[LDA] CrSiTe3 in R-3, +2.4% uniaxial strain along [1-100]: net magnetic moment μ = 0.60 μ_B/atom; vs measured: unstrained CrSiTe3 (layered van der Waals honeycomb, R-3): saturation moment per atom = 0.6 μB (single crystal, 2 K, isothermal magnetization)
[PBEsol] MnIrBr6 in R-3: net magnetic moment μ = 0.00 μ_B/atom
[PBEsol] IrNi2MgB in P4/mmm, no. 123, same cell size and shape as IrNi2InB: net magnetic moment μ = 0.00 μ_B/atom
[PBEsol+SOC] Fe2CoMn2Ni in P4mm, no. 99, same cell size and shape as Fe2CoPt2Ni: net magnetic moment μ = 2.42 μ_B/atom
[r2SCAN] L10 IrMn, +1.5% axial strain in the [001] direction: net magnetic moment μ = 0.00 μ_B/atom
[MS-PBEl] PdMn7 in Fm-3m, no. 225: net magnetic moment μ = 3.45 μ_B/atom
[r2SCAN] A15 V3Al, +1.5% axial strain in the [110] direction: net magnetic moment μ = 0.00 μ_B/atom
[WC] Fe3Al2Ge in P-3m1, no. 164, same cell size and shape as Fe3Al2Si: net magnetic moment μ = 0.15 μ_B/atom